First-principles data

Crystal & Symmetry & Case & Theory & Remark & Result & expt. \\
\hline
epsilon-gallium monotelluride & P$\bar{6}$m2, No. 187 & - & r2SCAN & - & computed band-gap energy 0.6 eV & GaTe (C2/m): band gap 1.69 eV \\
PdAu2In3 & R3m & at 2 GPa & r2SCAN & - & volumetric change -2.131 % & - \\
Cu2 Ge1 O6 Sn1 & R3, No. 146 & - & r²SCAN0 & - & largest local magnetic moment (spin contribution) 0.731 μB & - \\
Ti2V2CN & I-4m2 & - & PET-OMat-S (machine-learned potential) & without LO-TO splitting & ω$_{max}$(Γ) 714 cm⁻¹ & - \\
HfZr2TaSe8 & C2/m & +2.4% shear strain between [001] and [010] & TPSS & doubtful & mean density of states in a window of roughly ±0.4 eV centred on E$_{F}$ 0.271 states/eV per atom & - \\
GeSc2SeTe3 & R3m & - & vdW-DF & - & volume per atom 32 Å3/atom & - \\
Sc$_{2}$V$_{2}$CoCu intermetallic & P4/mmm, No. 123 & - & PET-OMat-S (machine-learned potential) & - & incompressibility 105 GPa & - \\
AlCu & P4/mmm & - & LDA & - & mean density of states in a window of roughly ±0.2 eV centred on E$_{F}$ 0.288 states/eV per atom; average band velocity magnitude at E$_{F}$ 8.836 10⁵ m/s; orientationally averaged unscreened plasma frequency 7.907 eV; Drude ħω_p (ab-plane component) 7.362 eV; ħω_p,c 8.897 eV; ρ × λ (directional average) 8.683 10⁻¹⁶ Ω m² & - \\
GaAl$_{6}$P$_{7}$ (gallium aluminum phosphide) & R3m, No. 160 & - & PBEsol & - & computed band-gap energy 1.4 eV & - \\
AuCu3-type YIn$_{3}$ & - & - & PET-OMAD-S (machine-learned potential) & - & isotropic aggregate V$_{P}$ 3.624 km s⁻¹; transverse sound velocity v$_{t}$ of the polycrystalline aggregate 1.980 km s⁻¹; elastic Debye temperature θ$_{D}$ 228.7 K & - \\
Bi5SbSe2Te7 & P3m1 & - & rVV10 & - & polycrystalline shear modulus in the Voigt-Reuss-Hill approximation 20.04 GPa; Young's modulus (Voigt–Reuss–Hill average) 50.58 GPa; elastic constant C$_{11}$ 70.61 GPa; elastic constant C$_{12}$ 20.52 GPa; elastic constant C$_{13}$ 24.86 GPa; elastic constant C$_{33}$ 43.88 GPa & - \\
ScPb$_{2}$BiO$_{6}$ (scandium lead bismuth oxide) & Amm2, No. 38 & - & PBEsol & - & E$_{form}$ -1.7 eV atom⁻¹ & - \\
ZrTa$_{5}$C$_{6}$ (zirconium tantalum carbide) & P$\bar{3}$m1, No. 164 & - & PET-OMat-S (machine-learned potential) & - & polycrystalline shear modulus in the Voigt-Reuss-Hill approximation 183.3 GPa; Young's modulus (Voigt–Reuss–Hill average) 454.7 GPa; elastic constant C$_{11}$ 526.8 GPa; elastic constant C$_{12}$ 162.2 GPa; elastic constant C$_{13}$ 191.0 GPa; elastic constant C$_{33}$ 487.2 GPa & - \\
cinnabar CdTe & P3121 & - & PBEsol & - & crystallographic density D$_{x}$ 6.630 g/cc; mean NN distance 2.825 Å; lattice constant a 4.514 Å; c lattice constant 10.22 Å; minimum Cd–neighbor distance d$_{min}$ 2.825 Å & CdTe (cubic, F-43m): density 5.85 g/cm³ \\
WAs (tungsten arsenide) & I4$_{1}$md, No. 109 & - & r²SCAN+rVV10 & - & mean density of states in a window of roughly ±0.2 eV centred on E$_{F}$ 0.580 states/eV per atom; average band velocity magnitude at E$_{F}$ 4.341 10⁵ m/s & - \\
MoRu intermetallic & P$\bar{6}$m2, No. 187 & - & r2SCAN & - & mean density of states in a window of roughly ±0.2 eV centred on E$_{F}$ 0.843 states/eV per atom; average band velocity magnitude at E$_{F}$ 5.294 10⁵ m/s & - \\
HfZr$_{2}$TiS$_{8}$ (hafnium zirconium titanium sulfide) & Pmm2, No. 25 & - & PBE+U & doubtful & mean density of states in a window of roughly ±0.4 eV centred on E$_{F}$ 0.304 states/eV per atom; spin polarisation near the Fermi level 34.62 % & - \\
zinc-blende InP & F-43m & -1.5% biaxial strain in the (001) plane & PBE+D3(BJ) & - & volume per atom 25 Å3/atom & unstrained InP (F-43m): volume 25.27 Å³/atom (diffraction) \\
SnGe (tin germanide) & F$\bar{4}$3m, No. 216 & P = 1.5 GPa & PBE & - & volume per atom 29 Å3/atom & - \\
Cs2Sn2Cl3Br3 & Pmm2 & - & HSE06@PBE & - & computed band-gap energy 1.3 eV & CsSnCl1.5Br1.5 (alloy, Pm-3m): band gap 2.26 eV (diffuse reflectance) \\
Mg1 O4 Te1 & Cmcm, No. 63 & - & LDA & doubtful: it includes the strain energy of another functional's geometry & E$_{form}$ -1.8 eV atom⁻¹ & - \\
alpha-SnSe & Pnma & - & rVV10 & - & incompressibility 30 GPa & bulk modulus 31.1 GPa (alpha-SnSe, GeS type, orthorhombic Pnma, synchrotron powder XRD in DAC) \\
C & Fd-3m & -2% uniaxial strain along [001] & PBE & - & volume per atom 6 Å3/atom & unstrained C (Fd-3m): volume 5.67 Å³/atom (diffraction) \\
Ge1 O8 Ti1 Zr2 & Cm, No. 8 & biaxial ε$_{∥}$ = +1%, (100) plane & rigid-ion Morse (force field) & - & volume per atom 14 Å3/atom & - \\